DFT results

- Ag, slab model of the (0001) surface, approximately 14 Å thick, with Ti on the outermost Ag sites: PBE+rVV10L net moment 0.3 μB per atom
- Si (110) surface, 15.4 Å film with H-terminated surfaces: GGA-PBEsol electron affinity 3.9 eV
- Y2GaAlN4 in Cm, (010) surface, 8.7 Å film: r²SCAN computed band gap 1.8 eV
- Sn₄SeS₃ in #221: PET-MAD-S 1.6 (machine-learned potential) energy of formation -0.4 eV per atom
- scheelite-type PbWO4 in I41/a, (001) surface, 9.0 Å film: rev-vdW-DF2 electron affinity 4.2 eV
- MnP-type NiSi (100) surface in #62, d_slab = 10.3 Å: DFT-LDA (remark: doubtful: it includes the strain energy of another functional's geometry) surface energy 2.6 J/m²
- Ca₂Sb in #139: PET-OMat-S (machine-learned potential) volume 32 Å³ per atom [experiment: Ca2Sb (I4mm): volume 30.04 Å³/atom (diffraction)]
- Tl₆Sb₅Bi in #115, Pb_Tl (site 2 of 3), 1-in-12 replacement: PET-OMAD-S (machine-learned potential) substitution energy 0.0 eV
- 2H-CuAlO2 in P63/mmc, neutral Cu vacancy, 32-atom cell: GGA-PBE (remark: doubtful) net spin moment of the cell 0.000 μB, largest spin moment on one atom 0.000 μB
- alpha-MnTe (112̄0) surface, d_slab = 6.3 Å: GGA-PBEsol (remark: not the ground state; doubtful: it includes the strain energy of another functional's geometry) surface energy 0.7 J/m²
- HfSnS₃Se in #156: PBE+D3(BJ) computed widest gap near the Fermi level 0.452 eV, computed gap between filled and empty levels 0.452 eV
- YBiTe₃ in #160, I_Te (next to 3 Bi and 3 Y), 16.7% I doping, +0.8% biaxial strain in the (0001) plane: PBE+D3(BJ) lattice constant a 4.358 Å, lattice constant c 31.99 Å, mean distance from the doped site to its 6 nearest neighbours 3.661 Å, change in volume per atom 4.772 %
- ScTaAl₂ (100) surface in #31, d_slab = 5.7 Å: GGA-PBE work function 3.4 eV
- Ni₂AlSb (110) surface in #25, d_slab = 4.8 Å: GGA-PBE work function 4.4 eV
- orthorhombic NiGe (100) surface in #62, d_slab = 10.6 Å: r2SCAN+rVV10 (remark: doubtful: it includes the strain energy of another functional's geometry) surface energy 2.2 J/m²
- ScNbO₄ (100) surface in #31, d_slab = 5.1 Å: GGA-PBE ionization potential 6.6 eV
- Pb2SnSe3 in P-3m1, (11-20) surface, 8.5 Å film: r2SCAN+rVV10 ionization potential 4.5 eV
- zinc-blende InSb in F-43m, (110) surface, 11.6 Å film: GGA-PBEsol electron affinity 4.0 eV [experiment: electron affinity 4.59 eV (single crystal, (110) face, photoelectric threshold minus gap)]
- HfZrN₂ in #187, ε_biaxial = -1.2%, strain plane (0001): r²SCAN density of states within about 0.4 eV of the Fermi level 0.243 states/eV per atom
- Mn₂SbAs in #187: PW91 net moment 1.5 μB per atom
- W3MoS4Te3Se in Pm: MACE-MPA-0+D3(BJ) (machine-learned potential) bulk modulus 60 GPa
- W₄S₅Te₃ in #8: PET-OMat-S (machine-learned potential) (remark: doubtful: it includes the strain energy of another functional's geometry) energy of formation -0.5 eV per atom
- SrCd2P2 in P-3m1: WC (remark: doubtful: it includes the strain energy of another functional's geometry) energy of formation -0.6 eV per atom
- La₂GeBr₂ in #166, 2D form, 3-layer-thick film: rev-vdW-DF2 computed smallest direct gap 0.438 eV